Calculated properties

Within DFT-r2SCAN, anti-K2NiF4-type K₄OBr₂ (+1% strain applied along the [110] axis) is found to have a cell length a of 5.161 Å, a c-axis length of 16.50 Å, a mass density of 2.510 g cm⁻³, a nearest-neighbor distance averaged over all atoms of 2.782 Å, a shortest Br nearest-neighbour distance of 3.323 Å and a longest Br bond length in the first coordination shell of 3.680 Å. As measured, unstrained K4OBr2 (I4/mmm) has a = 5.145, c = 16.527 Å (structure determination). Within r2SCAN+rVV10, Sn2W2S3Se5 [P3m1] is found to have a cell length a of 3.568 Å, a c-axis length of 24.37 Å, a mass density of 6.772 g cm⁻³ and a nearest-neighbor distance averaged over all atoms of 2.559 Å. hafnium digermanide (HfGe₂) [Cmcm] was studied in DFT-r2SCAN, where its cell length a equals 3.781 Å, its lattice constant b equals 15.03 Å, its c-axis length equals 3.742 Å, its mass density equals 10.11 g cm⁻³, its nearest-neighbor distance averaged over all atoms equals 2.665 Å and its shortest Hf nearest-neighbour distance equals 2.754 Å. In experiments on HfGe2 (Cmcm), a = 3.815, b = 15.004, c = 3.78 Å (diffraction, on the paper's own axes). Ti₂La₂SiO₉ [C2/m] was studied in DFT-r2SCAN, where its cell length a equals 17.04 Å, its lattice constant b equals 5.754 Å, its c-axis length equals 7.643 Å, its mass density equals 5.186 g cm⁻³, its nearest-neighbor distance averaged over all atoms equals 1.864 Å and its β (conventional cell) equals 111.1 degrees. In experiments on it, a = 17.029, b = 5.742, c = 7.631 Å (diffraction structure determination, on the paper's own axes). Within DFT-r2SCAN, ordered Hf₀.₇₅Ti₀.₂₅O₂ [P4̄m2] is found to have a cell length a of 3.521 Å, a c-axis length of 10.33 Å, a mass density of 9.227 g cm⁻³ and a nearest-neighbor distance averaged over all atoms of 2.013 Å. Within r2SCAN+D3(BJ), C8H6O4 [P-1] (at 2 GPa) is found to have a cell length a of 6.361 Å, a lattice constant b of 6.850 Å, a c-axis length of 7.857 Å, a mass density of 1.835 g cm⁻³, a nearest-neighbor distance averaged over all atoms of 1.171 Å and a shortest C nearest-neighbour distance of 1.075 Å. Within DFT-r2SCAN, Sn5Ge3Si2 [Imm2] is found to have a cell length a of 4.284 Å, a lattice constant b of 4.298 Å, a c-axis length of 30.53 Å, a mass density of 5.126 g cm⁻³ and a nearest-neighbor distance averaged over all atoms of 2.590 Å. MnCr3Pt12 [Im-3m] was studied in DFT-r2SCAN, where its cell length a equals 7.797 Å, its mass density equals 17.88 g cm⁻³ and its nearest-neighbor distance averaged over all atoms equals 2.749 Å. Pb₂CaSrTe₄ [Imma] was studied in DFT-HSE06, where its cell length a equals 9.259 Å, its lattice constant b equals 9.260 Å, its c-axis length equals 13.09 Å, its mass density equals 6.227 g cm⁻³ and its nearest-neighbor distance averaged over all atoms equals 3.257 Å. Within DFT-r2SCAN, ordered TaW₀.₈Mo₀.₂ [P4/mmm] (-1.5% strain applied along the [110] axis) is found to have a cell length a of 3.211 Å, a c-axis length of 16.19 Å, a mass density of 17.27 g cm⁻³, a nearest-neighbor distance averaged over all atoms of 2.766 Å, a shortest W nearest-neighbour distance of 2.767 Å and a longest W bond length in the first coordination shell of 2.814 Å. Within HSE06+D3, C12H10Cl2HgN2O4 [P-1] is found to have a cell length a of 3.855 Å, a lattice constant b of 6.380 Å, a c-axis length of 14.72 Å, a mass density of 2.436 g cm⁻³, a nearest-neighbor distance averaged over all atoms of 1.260 Å and a shortest N nearest-neighbour distance of 1.325 Å. Experiment gives it a = 3.83, b = 6.563, c = 14.583 Å (single crystal, 298 K, single-crystal X-ray diffraction, on the paper's own axes). Within r2SCAN+rVV10, ZrTi₂Se₅Te [P3m1] (biaxial ε∥ = +3%, (0001) plane) is found to have a cell length a of 3.785 Å, a c-axis length of 18.36 Å, a mass density of 5.173 g cm⁻³, a nearest-neighbor distance averaged over all atoms of 2.648 Å, a shortest Se nearest-neighbour distance of 2.558 Å and a longest Se bond length in the first coordination shell of 2.695 Å.